First-principles data

At the r²SCAN level, Li4 Mn3 O8 Sc1 [C2/m, monoclinic] shows a maximum local spin moment of 3.710 μ_B.
According to rigid-ion Morse (force field), ordered Ge0.5Si0.5O2 [Imm2, orthorhombic] (pressure: 5 GPa) has a mean atomic volume of 18 A^3/atom.
At the SevenNet-0 (machine-learned potential) level, Ca2 Lu1 O6 Ta1 [P4/mmm, tetragonal] shows a ΔHf of -3.0 eV atom⁻¹.
According to PBE, Bi1 O3 Ru1 [R3c, rhombohedral] has a softest optical mode frequency at q = 0 (negative if unstable) of 73.49 1/cm.
According to PBE, MnP-type NiSi (biaxially strained by -2% in the (001) plane) has an a-axis length of 5.087 Å, a b-axis length of 3.290 Å, a c-axis length of 5.747 Å, a D_calc of 5.991 g/cm³, a nearest-neighbor distance averaged over all atoms of 2.276 Å and a min. Si–1NN distance of 2.276 Å. As measured, NiSi (Pnma) has a = 5.173, b = 3.338, c = 5.605 Å (diffraction, on the paper's own axes). As measured, unstrained NiSi (B31 (MnP type), Pnma) has a density of 5.86 g/cm³.
According to PBE+D3(BJ), SbGaSe2Te [Pm] (+4.5% uniaxial strain along [100]) has a mean atomic volume of 26 A^3/atom.
According to MACE-MPA-0 (machine-learned potential), Fe7Co [P2/m] has a softest optical mode frequency at q = 0 (negative if unstable) of 114.9 1/cm.
At the LDA level, a sheet of Se2 Ti1 shows a work function Φ of 5.5 eV.